Calculated properties

Within SevenNet-l3i5 (machine-learned potential), the (11-20) surface of MgBe3O4 (space group P3m1) (thickness t = 4.3 Å) is found to have a surface energy of 0.83 J/m².

The (100) surface of TiWGe2Si2 (space group C2) (thickness t = 4.2 Å) was studied in PBEsol, where its mean distance to the nearest neighbour equals 2.569 Å, its distance between the film's outermost nuclei equals 2.661 Å and its shortest distance between two atoms equals 2.557 Å.

V_Ta^0 in TaNbO5 (space group P2/m) (28-atom supercell, elemental reference states) was studied in PBEsol (remark: doubtful), where its formation energy equals 18.43 eV.

A neutral O vacancy (site 1 of 3) in Mg2Zn3O5 (space group Imm2) (30-atom cell, from the pure elements) was studied in PBEsol, where its formation energy equals 4.84 eV.

Co_Fe in KFe2As2 (space group I4/mmm) (sublattice concentration 1/10) was studied in PBEsol, where its density of states within about 0.4 eV of the Fermi level equals 0.757 states/eV per atom, its spin polarisation near the Fermi level equals -45.01 %, its net spin moment of the cell equals 5.111 μB and its largest spin moment on one atom equals 1.243 μB.

Within LDA, the (10-10) surface of ε-TaN (space group P-62m) (thickness t = 16.5 Å) is found to have a surface energy of 3.34 J/m².

V3MoO6 (space group R3) was studied in r2SCAN (remark: doubtful), where its density of states within about 0.4 eV of the Fermi level equals 0.454 states/eV per atom, its spin polarisation near the Fermi level equals 74.13 % and its largest spin moment on one atom equals 1.900 μB.

The (11-20) surface of MgBeO2 (space group P3m1) (7.5 Å film) was studied in HSE06@PBE, where its calculated smallest direct gap equals 5.039 eV.

When Cu2O (cuprite, Pn-3m) is measured, the electron affinity is 3.3 eV (approximate). Within PBEsol, the (111) surface of Cu2O (space group Pn-3m) (thickness t = 7.2 Å) is found to have an electron affinity of 4.24 eV.

The (010) surface of TiPtSi (space group Pnma) (7.6 Å film) was studied in PBEsol, where its work function equals 4.72 eV.

In experiments on undoped Si3N4 (amorphous), the band gap is 5.0 eV (298 K). C_N (site 1 of 2) in beta-Si3N4 (sublattice concentration 1/16) was studied in HSE06@PBE, where its calculated widest gap near the Fermi level equals 2.497 eV, its calculated gap between filled and empty levels equals 1.677 eV, its net spin moment of the cell equals 1 μB and its largest spin moment on one atom equals 0.227 μB.

Within PBE, a neutral Li interstitial in CuPt-ordered In2PAs (space group R3m) (28-atom cell, from the pure elements) (remark: doubtful: it includes the strain energy of another functional's geometry) is found to have a formation energy of -0.27 eV.

Cu_Ga^0 in InCuGa2O4 (space group P-6m2) (periodic cell with 32 atoms) was studied in PBEsol (remark: doubtful: the moment doesn't fit the electron count, so bands are partly filled on this k-mesh), where its net spin moment of the cell equals 1.625 μB and its largest spin moment on one atom equals 0.744 μB.

The (11-20) surface of Cd3ZnSe4 (space group P3m1) (thickness t = 6.3 Å) was studied in PBEsol, where its ionization potential equals 5.85 eV.

Experiment gives bulk CoFe (phase not stated) a band gap of 0 eV (metallic, no gap). The (110) surface of CoFe (space group Pm-3m) (thickness t = 8.0 Å) was studied in LDA, where its calculated band gap equals 0.00 eV.

Experimentally, bulk SnS2 (CdI2 type (C6), P-3m1) has a smallest direct gap of 2.88 eV (direct transition, optical absorption). Within LDA, a sheet of 2H-SnS2 (space group P-3m1) (1 layer) is found to have a calculated smallest direct gap of 1.656 eV.

As measured, CoSi (P213) has a work function of 4.87 eV (polycrystal). The (001) surface of B20 CoSi (thickness t = 4.4 Å) was studied in PBE, where its work function equals 4.61 eV.

Within r2SCAN+D3(BJ), the (11-20) surface of Sb2InP3 (space group P-6m2) (thickness t = 6.9 Å) (remark: doubtful) is found to have a density of states within about 0.2 eV of the Fermi level of 0.266 states/eV per atom.

A 2D sheet of BiSc3Se2Te3S was studied in LDA (remark: doubtful: it includes the strain energy of another functional's geometry), where its energy of mixing from BiSc3Se2Te4 and BiSc3Se2S4 as such sheets equals -17.53 meV/atom.

Within r2SCAN, a vanadium dopant on a Mo site in a sheet of MoSe2 (with 14.3% vanadium) is found to have a height between the outermost atoms of 3.327 Å, a mean distance from the doped site to its 6 nearest neighbours of 2.490 Å and a change in area per atom of 0.407 %.

Ta_Hf (next to 6 Te) in HfSeTe (space group P-6m2) (with 12.5% tantalum) was studied in optB88-vdW, where its density of states within about 0.4 eV of the Fermi level equals 0.478 states/eV per atom.

CaBe2Ge2 (space group P4/nmm) was studied in SCAN, where its density of states within about 0.4 eV of the Fermi level equals 0.151 states/eV per atom.

Sn2PtSSe5 (space group Cm) was studied in PBE+D3(BJ) (remark: doubtful), where its mean electronic relative permittivity equals 14.27 and its long-wavelength refractive index (mean over directions) equals 3.777.

Cu3TaSe3S (space group R3m) was studied in PBEsol, where its energy of mixing from Cu3TaS4 and Cu3TaSe4 in the P-43m structure equals -2.914 meV/atom.

CoAgCu3 (space group Imm2) was studied in PBE, where its lattice constant a equals 2.643 Å, its lattice constant b equals 3.641 Å, its lattice constant c equals 13.46 Å, its density equals 9.167 g/cm³, its mean distance to the nearest neighbour equals 2.537 Å and its shortest distance between two atoms equals 2.489 Å.

A neutral As vacancy (site 1 of 2) in CsAsSe2 (space group P21/c) (32-atom cell, from the pure elements) was studied in PBEsol, where its formation energy equals 1.16 eV.

PdAsP (space group Cc) was studied in LDA, where its mean distance from As to its 4 nearest neighbours equals 2.373 Å and its mean distance from P to its 4 nearest neighbours equals 2.316 Å.

Within HSE03, a 2D sheet of BiSbSe2Te (space group R3m) (3 ML) (remark: doubtful: the run may have ended in a false, metastable or unconverged electronic or spin state) is found to have an ionization potential of 5.58 eV.

Experimentally, CdS (P63mc) has a work function of 4.7 eV. Within PBE, the (001) surface of NaCl-type CdS (thickness t = 13.6 Å) (remark: doubtful) is found to have a work function of 5.03 eV.

Within LDA, ZrMoTeO8 (space group P3m1) (remark: doubtful) is found to have a hole mass (harmonic mean over directions) of 5.270 m_e.

Measurements on TiO2 (Pbca) find a formation enthalpy of -3.254 eV/atom (brookite, 298 K). brookite TiO2 (space group Pbca) was studied in PBE, where its formation energy equals -3.06 eV per atom.

Experimentally, CdZn3O4 (alloy, P63mc) has a band gap of 2.46 eV (film, near-band-edge luminescence). Within PBE0@PBE, CdZn3O4 (space group Cm) is found to have a calculated band gap of 2.67 eV.